Computed values

| crystal | space group | case | method | remark | result | lab value |
|---|---|---|---|---|---|---|
| GaAlB2N4 | Pm | - | DFT (PBEsol) | - | theoretical electronic band gap 3.77 eV | - |
| O3PdSr | C2/m, #12 | -1% biaxial strain in the (010) plane | DFT (PBEsol) | - | E_strained − E_unstrained 1.892 meV atom⁻¹; mean in-plane stress σ∥ (positive = tensile) -2.291 GPa | - |
| Al3Fe2Ga | C2, #5 | -1% biaxial strain in the (001) plane | DFT (r2SCAN) | - | distance from gallium to the furthest atom in its first coordination sphere 2.641 Å; out-of-plane strain normal to (001) 0.473 % | - |
| indium monotelluride | R3m, #160 | - | HLE17 | - | theoretical electronic band gap 0.68 eV | InTe (I4/mcm): band gap 0.22 eV (polycrystal, optical absorption) |
| zinc-blende ZnSe | F-43m, #216 | - | DFT (r2SCAN) | - | volume 22.7 Å^3/atom | volume 22.76 Å³/atom (diffraction) |
| Al4SbAs3 | P-43m | - | PET-OMat-S+D3(BJ) (machine-learned potential) | - | volume 24.3 Å^3/atom | - |
| calcium peroxide | Pna21, #33 | - | PET-MAD-S 1.6 (machine-learned potential) | - | orientation-averaged phonon thermal conductivity at 300 K 7.533 W/mK; directionally averaged lattice thermal conductivity at 300 K without isotope scattering 7.590 W/mK | - |
| Cd2MgPbSSe3 | Pm, #6 | - | DFT (r2SCAN) | - | volume 28.6 Å^3/atom | - |
| InGa2BP3Sb | Amm2 | - | DFT (r2SCAN) | - | hole effective mass (harmonic mean over directions) 0.192 mₑ; max. Γ phonon freq. (computed cell) 600.5 1/cm; mixing enthalpy with respect to Amm2 In3BP3Sb and Amm2 Ga3BP3Sb 0.511 meV atom⁻¹ | - |
| InS3Si | P-31m, #162 | - | PET-MAD-S 1.6+D3(BJ) (machine-learned potential) | - | C44 7.82 GPa; Poisson's ratio from the Hill-averaged bulk and shear moduli 0.268 | - |
| Hf4NiSi | I422, #97 | - | N12-SX | - | theoretical electronic band gap 0.00 eV | - |
| HfTiZr6 | Cmmm, #65 | on the lattice of HfTiNb6 | PBEsol+DMFT | - | maximum PM-phase persistent d-shell moment 0.227 μB; maximum short-time (τ = 0) d-shell moment 1.648 μB; quasi-particle mass in units of the bare band mass 1.042 | - |
| LaPdGaSn | R3m | - | DFT (r2SCAN) | - | volume 23.5 Å^3/atom | - |
| La3YO6 | P3m1 | - | DFT (r2SCAN) | without LO-TO splitting | maximum zone-center phonon frequency (no LO-TO splitting) 541 1/cm | - |
| Pb7SnTe8 | Fm-3m, #225 | - | hybrid DFT (HSE06) | - | ΔEf -0.44 eV/atom | - |
| SrZn2 | P4/nmm, #129 | - | r²SCAN+D3(BJ) | - | density of electronic states g(E) within roughly 0.2 eV on either side of the Fermi level 0.649 states/eV per atom | - |
| SeTe2Zn3 | I-4m2, #119 | - | PET-MAD-S 1.6+D3(BJ) (machine-learned potential) | without LO-TO splitting | maximum zone-center phonon frequency (no LO-TO splitting) 208 1/cm | - |
| Ca2Cl2S | P-3m1, #164 | - | vdW-DF3-opt2 | - | volume 25.2 Å^3/atom | - |
| AsB4PSb2 | I-42m, #121 | +1.5% biaxial strain in the (001) plane | DFT (LDA) | - | E_strained − E_unstrained 5.433 meV atom⁻¹; mean in-plane stress σ∥ (positive = tensile) 3.872 GPa | - |
| AgLaScY | P4mm, #99 | - | DFT (PBEsol) | - | bulk modulus 47 GPa | - |
| BiIrTi6 | Pm-3, #200 | +0.5% biaxial strain in the (001) plane | DFT (r2SCAN) | - | density of electronic states g(E) within roughly 0.2 eV on either side of the Fermi level 0.984 states/eV per atom; E_strained − E_unstrained 0.714 meV atom⁻¹; mean in-plane stress σ∥ (positive = tensile) 1.306 GPa | - |
| 1T-hafnium diselenide | P-3m1, #164 | +5.4% shear strain between [1-100] and [11-20] | r²SCAN+rVV10 | - | E_strained − E_unstrained 11.77 meV atom⁻¹; shear stress 2.765 GPa | - |
| AlIn6P7 | I-4m2, #119 | - | PET-MAD-S 1.6 (machine-learned potential) | - | lowest q = 0 optical phonon frequency ν_opt (minus sign if imaginary) 43.88 1/cm; orientation-averaged phonon thermal conductivity at 300 K 31.09 W/mK; κL (⊥ c, 300 K) 36.41 W/mK; directionally averaged lattice thermal conductivity at 300 K without isotope scattering 31.22 W/mK | - |
| Ti3S | Cmcm | - | OFR2 | - | theoretical electronic band gap 0.00 eV | Ti3S (phase not stated): band gap 0 eV (metallic, no gap) |
| Cs4PI | R-3m | - | TASK | - | hole effective mass (harmonic mean over directions) 2.876 mₑ | - |
| beta-barium hexafluorozirconate | - | - | r²SCAN+D3(BJ) | - | static relative permittivity 10.2 | - |
| NaCaSeCl | R3m | - | WC | doubtful | hole effective mass (harmonic mean over directions) 0.910 mₑ | - |
| yttrium fluoroselenide | P63mc, #186 | - | DFT (LDA) | - | hole effective mass (harmonic mean over directions) 1.589 mₑ | - |
| AgCuGe2N2O2 | Pm, #6 | - | DFT (PBEsol) | - | direction-averaged optical dielectric constant 5.658; n∞ (orientational average) 2.379 | - |
| CF2La2 | P-3m1, #164 | - | v2-sregTM | - | hole effective mass (harmonic mean over directions) 3.381 mₑ | - |
| CaF6KSc | P-6, #174 | - | PET-MAD-S 1.6 (machine-learned potential) | - | lowest q = 0 optical phonon frequency ν_opt (minus sign if imaginary) 84.97 1/cm | - |
| As2CrHf | P-3m1, #164 | -1% biaxial strain in the (0001) plane | hybrid DFT (HSE06) | - | volume 18.4 Å^3/atom | - |